monoclinic NaK$_2$H$_2$F [No. 8] by HSE06 → harmonic mean of the directional hole effective masses 3.808 m_e
monoclinic PbPdPt [No. 12] by PET-OMat-S (machine-learned potential) → Voigt–Reuss–Hill shear modulus 25.52 GPa, Young's modulus (Voigt–Reuss–Hill average) 71.13 GPa, Voigt-Reuss-Hill Poisson ratio ν$_{VRH}$ 0.394, v$_L$ (polycrystal) 3.119 km/s, speed of sound (shear waves, polycrystal) 1.306 km/s, Θ$_D$ (elastic) 165.3 K
rhombohedral ordered Sc$_{0.5}$In$_{0.5}$N [No. 166] by DD-r2SCANH → calculated direct band gap 2.673 eV
rhombohedral AlB$_4$N$_5$ [No. 160] by HSE03 → calculated E$_g$ 3.98 eV
orthorhombic ordered Ba$_{0.5}$Ca$_{0.5}$PdO$_3$ [No. 38] by HSE06 → average volume per atom 12.3 Å³ per atom
tetragonal AlGaScN$_3$ [No. 107] by DD-RSH-CAM → calculated direct band gap 2.217 eV
tetragonal Cd$_2$SiS$_4$ [No. 121] by r2SCAN+D3(BJ)-ATM → lowest optical phonon frequency at Γ (imaginary shown as negative) 64.44 cm-1, average high-frequency dielectric constant 4.893, zero-frequency electronic refractive index (directional average) 2.212, birefringence Δn (n$_e$ − n$_o$) -0.013
RbReCl6 [R-3] by MS-B86bl (remark: doubtful: it includes the strain energy of another functional's geometry) → ΔH$_f$ -0.83 eV atom⁻¹
orthorhombic CdRb$_2$O$_2$ [No. 72] by BEEF-vdW → calculated E$_g$ 1.31 eV
rhombohedral AlTa$_2$C [No. 160] by PET-OMat-S (machine-learned potential) → bulk modulus K 188 GPa [observed: AlTa2C (P63/mmc): bulk modulus = 251 GPa (by compression in a diamond-anvil cell)]
cubic VMo [No. 221] by PBEsol → elastic constant C$_{44}$ 54.19 GPa, Voigt-Reuss-Hill Poisson ratio ν$_{VRH}$ 0.358, v$_L$ (polycrystal) 6.307 km/s, speed of sound (shear waves, polycrystal) 2.967 km/s, Θ$_D$ (elastic) 412.3 K
HfZrS4 [P-3m1], 2 + 2 superlattice by evGW0@r2SCAN → calculated E$_g$ 1.95 eV
ZnGeAs2 [R3m] by PET-MAD-S 1.6 (machine-learned potential) → average volume per atom 22.8 Å³ per atom [observed: ZnGeAs2 (I-42d): volume = 22.40 Å³/atom (diffraction)]
hexagonal LiO, (0001)-plane biaxial strain: +0.8% by PBEsol → calculated direct band gap 2.154 eV [observed: unstrained LiO (P63/mmc): optical gap = 3.0 eV (powder, 295 K, UV/Vis diffuse reflectance)]
orthorhombic ordered Ga$_{0.5}$Al$_{0.5}$P [No. 31] by PBEsol (remark: without LO-TO splitting) → ω$_{max}$(Γ) 435 cm-1
rocksalt BaO, under 4 GPa pressure by PBEsol (remark: without LO-TO splitting) → ω$_{max}$(Γ) 107 cm-1 [observed: BaO (Fm-3m) at ambient pressure: highest zone-centre phonon = 146 cm⁻¹ (infrared TO mode)]
rock-salt YN [Fm-3m], -1.5% uniaxial strain along [001] by optB88-vdW → average volume per atom 14.5 Å³ per atom [observed: unstrained YN (Fm-3m): volume = 14.50 Å³/atom (diffraction)]
rhombohedral LaClBrI [No. 160] by rVV10 → average volume per atom 34.5 Å³ per atom
cubic RuBa$_2$BO$_6$ [No. 225] by v2-sregTM (remark: not the ground state) → net magnetic moment μ 0.30 μB per atom
tetragonal CdPtW [No. 129], (001)-plane biaxial strain: -3% by HSE06 → lowest optical phonon frequency at Γ (imaginary shown as negative) 33.86 cm-1
orthorhombic PtIrW$_2$ [No. 47] by r2SCAN → λ$_{ep}$ 0.644, mean free path of electrons at 300 K 7.052 nm
BeCdSe2 [P-4m2], +1% biaxial strain in the (001) plane, other dimensions held by r2SCAN+D3(BJ) → calculated E$_g$ 2.03 eV
trigonal NbTaSi$_3$C$_5$ [No. 156] by LDA → calculated E$_g$ 0.00 eV
rhombohedral ordered Sb$_{0.5}$P$_{0.5}$As$_2$Ga$_2$ [No. 160], under 2 GPa pressure by r2SCAN → average volume per atom 23.5 Å³ per atom